Ba2GaAl (space group R3m) / DFT-PBEsol / volume per atom 38 Å³ per atom
Ba3Te2O9 (space group R-3m) / DFT-PBEsol (remark: without LO-TO splitting) / ω_max(Γ) 741 cm-1
Nb2TaMo6 (space group C2/m) / MS2 / computed bandgap energy 0.0 eV
Mg3ZnSe3Te (space group Pmm2), on the lattice of Cd3ZnSe3Te / DFT-PBEsol / incompressibility 39 GPa
In3AlN3P (space group P3m1) / DFT-PBEsol / heat of formation -0.2 eV/atom
Ge3Si6C (space group R3m) / DFT-PBEsol / near-Fermi-level density of states (DOS, window half-width ≈ 0.2 eV) 0.095 states/eV per atom
Y6In3O2 (space group I4/mmm), +2.4% biaxial strain in the (001) plane / DFT-r2SCAN / volume per atom 25 Å³ per atom
FePdSb (space group P4/nmm), spins up-down-up-down / DFT-r2SCAN (remark: doubtful) / energy difference E − E(ferromagnetic start) 305.7 meV per Fe atom
Ca4As2BrI (space group R-3m) / DFT-r2SCAN / computed E_g^dir 2.159 eV
krypton (space group Fm-3m), at 1.5 GPa / DFT (LDA) / volume per atom 33 Å³ per atom
Y2NbCu6 (space group P6/mmm) / DFT-PBEsol / heat of formation 0.0 eV/atom
InAlS2 (space group I-42d) / r2SCAN+rVV10 / heat of formation -0.9 eV/atom
Pd2Pb3 (space group P6_3/mmc) / rVV10 / near-Fermi-level density of states (DOS, window half-width ≈ 0.2 eV) 0.440 states/eV per atom
C15 LaNi2 (space group Fd-3m) / optPBE-vdW (remark: without LO-TO splitting) / ω_max(Γ) 203 cm-1
MnFe3Co2Ni4 (space group Pmm2) / DFT-PBEsol (remark: doubtful) / total magnetic moment per atom 1.0 Bohr magnetons per atom
PbTi3O7 (space group P21/m), -1% uniaxial strain along [100] / HSEsol / computed bandgap energy 3.2 eV
ZnPdAg3 (space group Cm) / DFT-HSE06 / computed bandgap energy 0.0 eV
WCr2PtP (space group P4/mmm) / DFT-r2SCAN / computed bandgap energy 0.0 eV
caesium hexafluoroaluminate (space group I4/m) / PET-MAD-S 1.6 (machine-learned potential) / heat of formation -3.4 eV/atom
Zr3Fe2Au (space group P4/mmm) / DFT-PBEsol / volume per atom 17 Å³ per atom
ilmenite-type cadmium metastannate, -1.2% uniaxial strain along [1-100] / DFT-HSE06 (remark: doubtful) / directionally averaged hole effective mass (harmonic mean) 2.514 m_0
Hf4AuGeC2 (space group P-6m2) / rev-vdW-DF2 (remark: doubtful: it includes the strain energy of another functional's geometry) / heat of formation -0.8 eV/atom
hcp Fe (space group P63/mmc), +2% uniaxial strain along [1-100] / r2SCAN+rVV10 / volume per atom 10 Å³ per atom; vs measured: unstrained Fe (Im-3m): volume 11.64 Å³/atom (10 K, diffraction)
Ir7Ni2 (space group P-31m), on the lattice of Co7Ni2 / MACE-MPA-0 (machine-learned potential) / incompressibility 1073 GPa